Computed values

Q: What does DFT (r2SCAN) give for the (001) surface of Ag16PbMg7Ge8Se32 (space group P1)?
A: The γ_surf is 0.4 J/m^2.

Task: estimate the r2SCAN+rVV10 result for LiBi2Te4 (space group R-3m, no. 166).
Answer: calculated density 7.13 g/cm³, ΔE vs. competing phases 68 meV atom⁻¹, cohesive energy 2.77 eV/atom and DOS(EF) 0.64 per eV per atom

Q: What does DFT (r2SCAN) give for 1H-CaAlSi (10-11) (space group P-6m2, no. 187)?
A: The γ_surf is 0.8 J/m^2.

Q: What does hybrid DFT (HSE06) give for germanium dioxide (GeO2) (space group I-43m, no. 217)?
A: The magnetic moment is 0.0 μB/atom.

Task: estimate the HSEsol result for Sr2ScO2(BO3) (space group Ima2, no. 46).
Answer: calculated direct band gap 5.80 eV, calculated density 4.63 g/cm³ and ΔE vs. competing phases 47 meV atom⁻¹

Q: What does DFT (PBEsol) give for Ta3W8N18 (space group Amm2, no. 38)?
A: The ΔEf is -0.7 eV/atom.

Q: What does PBE0 give for Ba31O30(OH)Br (space group P1, no. 1)?
A: The calculated Eg is 4.2 eV.

Task: estimate the r2SCAN+U+rVV10 result for CoTa2F12·2H2O (space group P-1, no. 2).
Answer: ΔEf -2.7 eV/atom

Task: estimate the DFT (r2SCAN) result for Hf2Au2N (0001) (space group P-3m1, no. 164) (slab: large).
Answer: DFT-r2SCAN adsorption energy of atomic fluorine -0.33 eV

Q: What does r2SCAN+rVV10 give for ordered Ga0.25Al0.75Sb (space group P-43m, no. 215)?
A: The calculated density is 4.56 g/cm³, the ΔE vs. competing phases is 3 meV atom⁻¹ and the cohesive energy is 3.40 eV/atom.

Q: What does DFT (r2SCAN) give for Pt3In5 (space group I4/mmm, no. 139)?
A: The calculated Eg is 0.0 eV.

Task: estimate the DFT (r2SCAN) result for Ni4Al3Si (space group R3, no. 146).
Answer: ΔEf -0.6 eV/atom

Q: What does DFT (r2SCAN) give for Ti3O (space group P6222, no. 180)?
A: The shear modulus is 95 GPa and the modulus of elasticity is 239 GPa.

Q: What does BEEF-vdW, on RPBE's structures give for ordered NiGe0.25Si0.75 (011) (space group Pm, no. 6) (slab: large)?
A: The ΔE_ads of Cl* (DFT, BEEF-vdW) is -1.46 eV, the BEEF-vdW-computed energy of adsorption for OH is -1.30 eV and the chlorine adsorption energy minus OH adsorption energy calculated with the BEEF-vdW functional is -0.16 eV.

Task: estimate the hybrid DFT (HSE06) result for HgZnSn2P4 (space group I-42m).
Answer: magnetic moment 0.0 μB/atom

Task: estimate the DD-r2SCANH with spin-orbit coupling result for Li4Ag5CuCd4In10S24 (space group P-4, no. 81).
Answer: calculated Eg 2.3 eV

Q: What does DFT (r2SCAN) give for Th5N6H2 (0001) (space group R-3m, no. 166)?
A: The γ_surf is 0.5 J/m^2.

Task: estimate the DFT (r2SCAN) result for Co2TaGe (102) (space group I4/mmm, no. 139).
Answer: γ_surf 2.1 J/m^2

Task: estimate the DFT (r2SCAN) result for Nd3Y3Mg23 (space group R3m, no. 160).
Answer: volume 25 A^3/atom

Q: What does r2SCAN+rVV10 give for VSe5 (space group Cmcm)?
A: The volume is 24 A^3/atom.

Q: What does DFT (r2SCAN) give for FeAs3 (space group P21/c, no. 14)?
A: The calculated density is 6.63 g/cm³, the ΔE vs. competing phases is 44 meV atom⁻¹ and the cohesive energy is 3.38 eV/atom.

Q: What does hybrid DFT (HSE06) give for ordered Ge0.5Si0.5O2 (space group P3121, no. 152)?
A: The calculated direct band gap is 6.55 eV and the calculated band gap including spin-orbit coupling is 6.45 eV.

Task: estimate the r2SCAN+rVV10 result for CsBiTe2 (11-21) (space group P63/mmc, no. 194).
Answer: γ_surf 0.4 J/m^2

Task: estimate the DFT (r2SCAN) result for Ba4Hf2TaO10 (space group I4/mmm, no. 139).
Answer: surface energy γ of the lowest-energy face in its most stable termination 0.50 J/m^2 and work function ϕ of the energetically favoured termination of the easiest-to-form crystal face 2.26 eV

Q: What does r2SCAN+rVV10 give for Nb3SeS3 (10-10) (space group P63/m, no. 176)?
A: The γ_surf is 0.9 J/m^2.

Q: What does hybrid DFT (HSE06) give for Ba4AsTe2Br (space group Cmmm, no. 65)?
A: The calculated direct band gap is 1.76 eV and the calculated band gap including spin-orbit coupling is 1.73 eV.

Q: What does G0W0@r2SCAN (with r2SCAN's spin-orbit coupling added) give for MgSc2HfTe6 (space group Fdd2, no. 43)?
A: The smallest direct bandgap in single-shot GW (G₀W₀) with spin–orbit effects is 0.78 eV and the calculated Eg,dir − Eg (G0W0+SOC) is 0.00 eV.

Task: estimate the r2SCAN+rVV10 result for wolframite nickel tungstate.
Answer: maximum local magnetic moment 1.63 μ_B, magnetic polarization J 0.00 T and energy of the lowest non-ferromagnetic order relative to the ferromagnetic state -17 meV per magnetic atom
Measurements on NiWO4 (P2/c) find an ordered moment of 2.25 μB (for Ni, by neutron diffraction, on a single crystal).

Q: What does DFT (r2SCAN) give for the (21-30) surface of Mg3Pt5B (space group P-62m)?
A: The γ_surf is 1.6 J/m^2.

Q: What does r2SCAN+rVV10 give for AgAlO2 (space group Pna21)?
A: The magnetic moment is 0.0 μB/atom.

Q: What does r2SCAN+rVV10 give for the (0001) surface of Li2PbTeO6 (space group R-3)?
A: The ionization potential (semilocal DFT) is 7.10 eV and the semilocal EA is 4.73 eV.

Q: What does a fit to the RPA's screening (on r2SCAN's bands) give for Zn3Be4O7 (space group P63, no. 173)?
A: The reciprocal screening length is 1.47 Å⁻¹.